Simulation summary

trigonal Ti2NbN3 in P-3m1, +1.2% (0001) biaxial strain
functional: SevenNet-0 (machine-learned potential)
average volume per atom: 10.2 Å³/atom

trigonal ordered Cd0.5Zn0.5S0.5Se0.5 in P3m1
functional: Stillinger-Weber (force field)
average volume per atom: 23.7 Å³/atom

hexagonal Co2Sn in P6_3/mmc, at 10 GPa
functional: PBEsol
average volume per atom: 12.6 Å³/atom
expt.: Co2Sn (P63/mmc) at ambient pressure: volume = 12.62 Å³/atom (diffraction)

orthorhombic Pb4C3Ge in Amm2, -2% (010) biaxial strain
functional: rev-vdW-DF2
average volume per atom: 22.5 Å³/atom

orthorhombic BaTiO3 in C222_1, ε_[001] = +1%, uniaxial
functional: PBE
average volume per atom: 13.9 Å³/atom
expt.: unstrained BaTiO3 (R3m): volume = 12.85 Å³/atom (diffraction)

gamma-Ca2SiO4 in Pnma
functional: r2SCAN
average volume per atom: 13.8 Å³/atom
expt.: volume = 13.81 Å³/atom (diffraction)

rock-salt ZrN
functional: optB88-vdW
average volume per atom: 12.1 Å³/atom
expt.: volume = 11.99 Å³/atom (diffraction)

orthorhombic Mn2Fe2PdNi3 in Pmmm, ε_[010] = +1.5%, uniaxial
functional: PBE
average volume per atom: 12.5 Å³/atom

MgCu2-type ZrV2
functional: r2SCAN
average volume per atom: 16.6 Å³/atom
expt.: volume = 17.15 Å³/atom (diffraction)

rhombohedral Sn5As3 in R3m
functional: PET-OMAD-S (machine-learned potential)
average volume per atom: 24.4 Å³/atom

tetragonal CrHfCN in P4/mmm
functional: PBE
average volume per atom: 10.7 Å³/atom

MnCd3SeTe3 in Amm2, at 4 GPa
functional: MACE-MPA-0 (machine-learned potential)
average volume per atom: 31.1 Å³/atom

monoclinic ScYN2 in P2/m
functional: PBEsol
average volume per atom: 12.8 Å³/atom

trigonal ordered In0.5Al0.5N in P3m1, -2% (0001) biaxial strain
functional: PBE
average volume per atom: 12.9 Å³/atom

SnS in Imm2, -2.4% biaxial strain in the (010) plane
functional: optB88-vdW
average volume per atom: 24.6 Å³/atom
expt.: unstrained SnS (Pnma): volume = 24.54 Å³/atom (diffraction)

orthorhombic Ga2AlN3 in Imm2
functional: PBE
average volume per atom: 11.4 Å³/atom

LaFe2P2 in I4/mmm, -1.6% biaxial strain in the (001) plane
functional: PBE
average volume per atom: 15.7 Å³/atom

ScNbO4 in P-4m2
functional: r2SCAN+D3(BJ)-ATM
average volume per atom: 10.5 Å³/atom

orthorhombic GaB2N3 in Fmm2
functional: rVV10
average volume per atom: 10.7 Å³/atom

B2 LaMg
functional: r2SCAN
average volume per atom: 31.6 Å³/atom
expt.: volume = 31.29 Å³/atom (diffraction)

tetragonal LiLaAu4Ge4 in P4mm
functional: PBEsol
average volume per atom: 20.2 Å³/atom

W2MoSi6 in C2/m, +1.5% biaxial strain in the (001) plane
functional: PET-MAD-S 1.6 (machine-learned potential)
average volume per atom: 13.6 Å³/atom

tetragonal Cu6PbO5 in I4mm
functional: WC
average volume per atom: 11.9 Å³/atom

SrHfP6 in Cm
functional: PET-MAD-S 1.6 (machine-learned potential)
average volume per atom: 19.4 Å³/atom

trigonal PtNi2Si6 in P-3m1
functional: PBE
average volume per atom: 14.5 Å³/atom

monoclinic ordered Cd0.5Zn0.5WO4 in P2, at 20 GPa
functional: PET-OMat-S (machine-learned potential)
average volume per atom: 11.0 Å³/atom

trigonal Ge3S2Te in P-3m1
functional: PET-MAD-S 1.6 (machine-learned potential)
average volume per atom: 22.1 Å³/atom

cubic MgIr2O4 in Fd-3m, +1% (001) biaxial strain
functional: PET-OMAD-S (machine-learned potential)
average volume per atom: 11.6 Å³/atom

VCd2Ge in P4/mmm
functional: PBE
average volume per atom: 18.8 Å³/atom

monoclinic ordered Hf0.25Zr0.75O2 in C2/c
functional: PBE
average volume per atom: 11.4 Å³/atom

orthorhombic SiO2 in Imma
functional: Tersoff (force field)
average volume per atom: 19.7 Å³/atom
expt.: SiO2 (P3121): volume = 12.56 Å³/atom (diffraction)

tetragonal La2Fe2In in P4/mbm
functional: PBE
average volume per atom: 23.4 Å³/atom